First-principles data

[Stillinger-Weber (force field)] Cd4Hg2SSe5 in P3m1 (remark: without LO-TO splitting): highest Γ-point phonon frequency = 340 1/cm
[GGA-PBE] SnSe2, ultrathin sheet, uniaxially strained in-plane by +1.2%, normal to a shortest lattice vector: average nearest-neighbor distance = 2.744 Å, thickness t measured between outermost atomic centres = 3.181 Å, minimum first-shell distance around Se = 2.744 Å, longest Se–X distance (X = first-shell neighbor) = 2.763 Å, in-plane lateral strain = -0.277 %
[GGA-PBE] CuInF4 in R-3m: magnetization M = 0.02 μ_B/atom
[PBE+D3(BJ)] In2AlGaSSe3 in P3m1, uniaxially strained by +1.6% along [1-100]: hole eff. mass (directional harmonic avg.) = 0.224 m₀, total energy per atom referenced to zero strain = 1.354 meV atom⁻¹, uniaxial stress (tension positive) = 1.085 GPa
[PBE+SOC] W3GeSi5 in Fmm2, uniaxially strained by -2% along [001] (remark: doubtful): N(E) within ~0.2 eV of E_F = 0.084 states/eV per atom
[GGA-PBEsol] SnSiO4 in C2: m_e* = 0.65 m₀
[GGA-PBE] NaCl-type MoN: volume = 10.2 Å3/atom [experiment: MoN (P63mc): volume 10.01 Å³/atom (diffraction)]
[GGA-PBEsol] SnSi3C4 in P-43m (remark: without LO-TO splitting): highest Γ-point phonon frequency = 782 1/cm